{"formula": "PtB", "sg": "P-3m1, no. 164", "observed": "PtB (hexagonal, P63/mmc): density 17.25 g/cm³ (theoretical density from lattice)", "xc": "r2SCAN", "length of lattice vector a [Å]": 3.092, "c lattice constant [Å]": 5.623, "theoretical density [g/cm³]": 14.69, "average nearest-neighbor distance ⟨d_NN⟩ [Å]": 2.082}
{"formula": "ordered MgS0.8Te0.2", "sg": "R3m, no. 160", "xc": "r2SCAN", "length of lattice vector a [Å]": 4.114, "c lattice constant [Å]": 50.44, "theoretical density [g/cm³]": 2.542, "average nearest-neighbor distance ⟨d_NN⟩ [Å]": 2.479}
{"formula": "NaLaVO4", "sg": "P4/nmm", "xc": "r2SCAN", "remark": "not the ground state", "length of lattice vector a [Å]": 3.766, "c lattice constant [Å]": 12.64, "theoretical density [g/cm³]": 5.126, "average nearest-neighbor distance ⟨d_NN⟩ [Å]": 2.044, "minimum first-shell coordination distance d_min of O [Å]": 1.670, "distance from oxygen to the furthest atom in its first coordination sphere [Å]": 2.873}
{"formula": "TiPd5", "sg": "Cmmm, no. 65", "xc": "r2SCAN", "length of lattice vector a [Å]": 3.912, "unit-cell parameter b [Å]": 11.54, "c lattice constant [Å]": 3.946, "theoretical density [g/cm³]": 10.81, "average nearest-neighbor distance ⟨d_NN⟩ [Å]": 2.706}
{"formula": "white P", "sg": "P-1", "case": "at 1 GPa", "observed": "P (P-1): a = 5.479, b = 10.786, c = 10.962 Å (on the paper's own axes); P (β white, P-1) at ambient pressure: density 1.88 g/cm³ (low-temperature phase, actual measurement temperature unclear)", "xc": "r2SCAN+D3(BJ)", "length of lattice vector a [Å]": 5.346, "unit-cell parameter b [Å]": 10.48, "c lattice constant [Å]": 10.61, "theoretical density [g/cm³]": 2.153, "average nearest-neighbor distance ⟨d_NN⟩ [Å]": 2.185, "minimum first-shell coordination distance d_min of P [Å]": 2.182}
{"formula": "Mn3FeAl4", "sg": "P4/mmm, no. 123", "case": "+1.5% biaxial strain in the (110) plane", "xc": "PBEsol", "length of lattice vector a [Å]": 2.837, "c lattice constant [Å]": 12.38, "theoretical density [g/cm³]": 5.479, "average nearest-neighbor distance ⟨d_NN⟩ [Å]": 2.493, "minimum first-shell coordination distance d_min of Mn [Å]": 2.539, "(110) out-of-plane strain [%]": -1.045}
{"formula": "kesterite Ag2ZnSiS4", "observed": "Ag2ZnSiS4 (monoclinic, Pc): density 4.366 g/cm³ (calculated from X-ray cell)", "xc": "HSE06", "length of lattice vector a [Å]": 5.721, "c lattice constant [Å]": 10.30, "theoretical density [g/cm³]": 4.308, "average nearest-neighbor distance ⟨d_NN⟩ [Å]": 2.273, "minimum first-shell coordination distance d_min of Ag [Å]": 2.552, "distance from silver to the furthest atom in its first coordination sphere [Å]": 2.602}
{"formula": "Ba2V3O9", "sg": "P2_1, no. 4", "case": "+0.5% biaxial strain in the (001) plane", "observed": "Ba2V3O9 (P21): a = 8.117, b = 5.97, c = 9.29 Å (single crystal, single-crystal diffraction, on the paper's own axes)", "xc": "r2SCAN", "length of lattice vector a [Å]": 8.356, "unit-cell parameter b [Å]": 5.926, "c lattice constant [Å]": 9.337, "theoretical density [g/cm³]": 4.513, "average nearest-neighbor distance ⟨d_NN⟩ [Å]": 1.835, "minimum first-shell coordination distance d_min of Ba [Å]": 2.632}
{"formula": "Cd3Zn2S4Te", "sg": "R3m, no. 160", "xc": "r2SCAN", "length of lattice vector a [Å]": 4.121, "c lattice constant [Å]": 50.56, "theoretical density [g/cm³]": 4.851, "average nearest-neighbor distance ⟨d_NN⟩ [Å]": 2.457}
{"formula": "CuBiHfS4", "sg": "Imma", "xc": "r2SCAN", "length of lattice vector a [Å]": 7.491, "unit-cell parameter b [Å]": 7.589, "c lattice constant [Å]": 10.90, "theoretical density [g/cm³]": 6.207, "average nearest-neighbor distance ⟨d_NN⟩ [Å]": 2.436}
{"formula": "RhPt2Sn", "sg": "P4/mmm", "xc": "r2SCAN", "length of lattice vector a [Å]": 3.950, "c lattice constant [Å]": 4.061, "theoretical density [g/cm³]": 16.03, "average nearest-neighbor distance ⟨d_NN⟩ [Å]": 2.793}
{"formula": "LaFe2Ge2", "sg": "I4/mmm, no. 139", "observed": "a = 4.11, c = 10.581 Å (CeAl2Ga2 type)", "xc": "r2SCAN", "length of lattice vector a [Å]": 4.122, "c lattice constant [Å]": 10.11, "theoretical density [g/cm³]": 7.657, "average nearest-neighbor distance ⟨d_NN⟩ [Å]": 2.510}